NiAs-type titanium arsenide in P6₃/mmc (initial structure: NiAs type) was studied in PET-OMat-S (machine-learned potential), where its cell volume per atom equals 17.8 Å³/atom.
Within MACE-MPA-0 (machine-learned potential), lead hafnate (PbHfO₃) in I4/m is found to have a cell volume per atom of 17.7 Å³/atom. In experiments on PbHfO3 (Pbam), the volume is 13.97 Å³/atom (diffraction).
B₄N₃Sb in P-6m2 was studied in PET-MAD-S 1.6+D3(BJ) (machine-learned potential) (remark: doubtful: it relaxed to a cell whose proportions differ from the given one's by over 8%), where its cell volume per atom equals 13.8 Å³/atom.
δ′-dititanium nitride (-1.5% (001) biaxial strain) was studied in GFN1-xTB (tight binding), where its cell volume per atom equals 12.1 Å³/atom. When unstrained Ti2N (I41/amd) is measured, the volume is 12.58 Å³/atom (diffraction).
Within r2SCAN+D3(BJ), W₂Mo₂S₃Te₅ in Pm (uniaxial strain ε = +0.75% along [100]) is found to have a cell volume per atom of 23.1 Å³/atom.
Within GGA-PBE, HfZrN in Cmmm is found to have a cell volume per atom of 15.8 Å³/atom.
Within GGA-PBEsol, TaNbO₅ in P2/m is found to have a cell volume per atom of 13.7 Å³/atom.
Within SevenNet-0 (machine-learned potential), Ga₃AsBi₂ in P3m1 is found to have a cell volume per atom of 29.8 Å³/atom.
Within DFT-LDA, MnCuHg₂ in P4/mmm is found to have a cell volume per atom of 15.0 Å³/atom.
Within r2SCAN+D3(BJ), In6Ga2Te3Se5 in Pm (-2% biaxial strain in the (001) plane) is found to have a cell volume per atom of 29.9 Å³/atom.
MgCdSnGeO₆ in R3 (uniaxial strain ε = +2% along [1-100]) was studied in GGA-PBEsol, where its cell volume per atom equals 11.1 Å³/atom.
TiS2 in P-3m1 was studied in DFT-LDA, where its cell volume per atom equals 17.3 Å³/atom. Experiment gives TiS2 (P-3m1) a volume of 18.96 Å³/atom (diffraction).
LiC in Immm was studied in CHGNet 0.3.0 (machine-learned potential), where its cell volume per atom equals 12.6 Å³/atom. In the lab, it shows a volume of 11.99 Å³/atom (diffraction).
Within PET-OMat-S (machine-learned potential), LiPSe2 in P4/mmm is found to have a cell volume per atom of 18.2 Å³/atom.
Within MACE-MPA-0+D3(BJ) (machine-learned potential), tetragonal perovskite barium titanate is found to have a cell volume per atom of 13.0 Å³/atom. Experiment gives it a volume of 12.86 Å³/atom (diffraction).
Within GGA-PBE, Ge₅Si₃ in P3m1 (P = 2 GPa) is found to have a cell volume per atom of 21.9 Å³/atom.
MoSSe in P63mc (+0.75% biaxial strain in the (0001) plane) was studied in GFN1-xTB (tight binding) (remark: doubtful: it relaxed to a cell whose proportions differ from the given one's by over 8%), where its cell volume per atom equals 19.2 Å³/atom.
MgNi4S6 in R-3 (-1.5% uniaxial strain along [0001]) was studied in r2SCAN meta-GGA, where its cell volume per atom equals 14.6 Å³/atom.
Within PET-OMat-S (machine-learned potential), ZrTiSi₄ in F222 (uniaxial strain ε = +2.4% along [100]) is found to have a cell volume per atom of 15.8 Å³/atom.
HfZrSi₂O₈ in I-4m2 was studied in SevenNet-l3i5 (machine-learned potential), where its cell volume per atom equals 11.2 Å³/atom.
2H-silver was studied in GGA-PBE, where its cell volume per atom equals 17.9 Å³/atom. In experiments on it, the volume is 17.81 Å³/atom (diffraction).
Within GGA-PBEsol, calcium bromide chloride (CaBrCl) in P2/m (+1.2% (001) biaxial strain) is found to have a cell volume per atom of 30.3 Å³/atom.
Within GGA-PBE, Mg3Bi2 in Pn-3m is found to have a cell volume per atom of 32.0 Å³/atom.
Hg₃Zn₃SeTe₅ in P3m1 was studied in PET-OMat-S (machine-learned potential), where its cell volume per atom equals 32.1 Å³/atom.